DFT results

| Formula | Symmetry | Case | measured | Functional | Remark | Result |
|---|---|---|---|---|---|---|
| W2TeMoO12 | Pmmm | at 4.5 GPa | - | LDA | doubtful: the gap is so narrow that the bands may be crossed or inverted | calculated band-gap energy 0.14 eV |
| rhombohedral AgCuBr2 | R3m, rhombohedral | [0001] axis strained uniaxially by -3% | - | PET-OMat-S (machine-learned potential) | - | mean atomic volume 26.6 A^3/atom |
| Ga2InNSb2 | P3m1 | - | - | PBEsol | - | ΔEf 0.29 eV per atom |
| orthorhombic Ti3SrBa2O9 | Pmm2, orthorhombic | - | - | PBE | - | mean atomic volume 13.1 A^3/atom |
| hexagonal PbTi3 | P6_3/mmc, hexagonal | +3.6% biaxial strain parallel to (0001) | - | EAM (force field) | - | strain-induced change in total energy 12.59 meV atom⁻¹; average in-plane stress (σxx + σyy)/2 (tensile > 0) 2.261 GPa |
| rhombohedral AlBN2 | R3m, rhombohedral | +1% biaxial strain parallel to (0001) | - | TPSS | - | mean atomic volume 8.4 A^3/atom |
| orthorhombic Ru3MoZr2Si3 | Amm2, orthorhombic | - | - | PBEsol | - | electronic DOS in a window of about ±0.2 eV centered on the Fermi energy 0.582 states/eV per atom |
| zinc-blende SiGe | F-43m, cubic | +0.8% biaxial strain parallel to (110) | - | PBEsol | - | lowest optical phonon frequency at Γ (imaginary shown as negative) 398.8 cm-1 |
| tetragonal RhBaSrO4 | I4mm, tetragonal | -2.4% biaxial strain parallel to (001) | - | PBEsol | - | mean atomic volume 13.8 A^3/atom |
| Eu3FeC3 | P63/m | - | - | PBE+U | - | mean atomic volume 19.8 A^3/atom |
| trigonal Re2Nb | P-3m1, trigonal | - | - | PBEsol | - | calculated band-gap energy 0.00 eV |
| HgZnS2 | P63mc | +0.8% uniaxial strain along [11-20] | - | MACE-MPA-0+D3(BJ) (machine-learned potential) | - | strain-induced change in total energy 0.244 meV atom⁻¹; uniaxial stress σ (positive in tension) 0.430 GPa |
| tetragonal TaSiGe2 | P-4m2, tetragonal | - | - | PBEsol | - | ΔEf 0.69 eV per atom |
| tetragonal TiBaO3 | - | - | smallest direct gap 3.13 eV (tetragonal, single crystal, 298 K, from k^2 extrapolation, optical absorption edge) | PBEsol | - | calculated smallest direct gap 2.179 eV |
| hexagonal MoTaN2 | P-6m2, hexagonal | - | - | MACE-MPA-0 (machine-learned potential) | - | mean atomic volume 10.5 A^3/atom |
| monoclinic Mo4S4SeTe3 | Cm, monoclinic | - | - | PBE+D3(BJ) | doubtful: the gap is so narrow that the bands may be inverted | directional harmonic mean hole mass ⟨1/mh*⟩⁻¹ 2.538 m0 |
| orthorhombic InBPAs | Pmm2, orthorhombic | - | - | PBEsol | - | bulk modulus B0 90 GPa |
| tetragonal AlCuNiRu | P4mm, tetragonal | [001] axis strained uniaxially by +2% | - | PBE | - | electronic DOS in a window of about ±0.2 eV centered on the Fermi energy 0.968 states/eV per atom; average electron speed at the Fermi level 2.648 10⁵ m/s |
| cubic GaMn3N | Pm-3m, cubic | +3.6% shear, axes [110] and [001] | unstrained GaMn3N (cubic, Pm-3m): ordered moment 2.34 μB (for Mn, 4.2 K) | PBE | - | electronic DOS in a window of about ±0.2 eV centered on the Fermi energy 0.720 states/eV per atom; spin polarization ratio near the Fermi energy -29.35 %; maximum site-projected spin moment 1.054 Bohr magnetons; strain-induced change in total energy 4.980 meV atom⁻¹; stress in shear 4.124 GPa |
| orthorhombic AlGaNAs | Pmm2, orthorhombic | - | - | PBE | - | longest center-to-vertex distance in the N coordination polyhedron 2.116 Å |
| TiSiO4 | Cmmm | -2% biaxial strain in the (001) plane | - | HSE06 | - | calculated band-gap energy 2.64 eV |
| hexagonal WNbSe4 | P-6m2, hexagonal | - | - | LAK | doubtful: it includes the strain energy of another functional's geometry | ΔEf -0.67 eV per atom |
| monoclinic PbSeO3 | P2_1/m, monoclinic | -1.6% biaxial strain parallel to (001) | unstrained PbSeO3 (P21/m): volume 16.00 Å³/atom (diffraction) | rVV10 | - | mean atomic volume 16.0 A^3/atom |
| cubic Al6Mg4O12S | I-43m, cubic | with the lattice vectors of Cd4Al6O12S | - | PBE | - | GH 44.10 GPa; Hill Young's modulus EH 106.0 GPa; elastic stiffness constant C11 105.2 GPa; elastic stiffness constant C12 36.49 GPa; elastic stiffness constant C44 52.13 GPa |
| orthorhombic NiFe3B4 | Pmn2_1, orthorhombic | - | - | SevenNet-0 (machine-learned potential) | - | bulk modulus B0 246 GPa |
| MnFeNi2 | I-4m2 | +3.6% biaxial strain in the (001) plane | - | MEAM (force field) | not the ground state | mean atomic volume 11.9 A^3/atom |
| cinnabar-phase CdTe | - | -1.5% biaxial strain parallel to (0001) | unstrained CdTe (F-43m): volume 34.01 Å³/atom (diffraction) | PBE+D3(BJ) | - | mean atomic volume 29.7 A^3/atom |
| trigonal MnHgSSe | P3m1, trigonal | - | - | PBE | not the ground state | maximum site-projected spin moment 4.198 Bohr magnetons |
| tetragonal ZrAl2BaSe6 | I-42m, tetragonal | - | - | PBE | - | cell length a 6.788 Å; c lattice constant 10.35 Å; ρ 5.265 g/cm³; mean nearest-neighbor separation 2.654 Å |
| Cu | Fm-3m | - | C44 75.4 GPa (cubic, single crystal, 298 K) | PBEsol | - | elastic stiffness constant C44 104.4 GPa |
| Sc6AlInN8 | P2/m | +1% uniaxial strain along [010] | - | PBE | - | cell length a 5.515 Å; b 3.222 Å; c lattice constant 10.46 Å; ρ 4.755 g/cm³; mean nearest-neighbor separation 2.207 Å; smallest first-neighbour distance of indium 2.261 Å |
| orthorhombic WHfO4 | Cmmm, orthorhombic | - | - | LDA | - | electronic DOS in a window of about ±0.2 eV centered on the Fermi energy 0.715 states/eV per atom |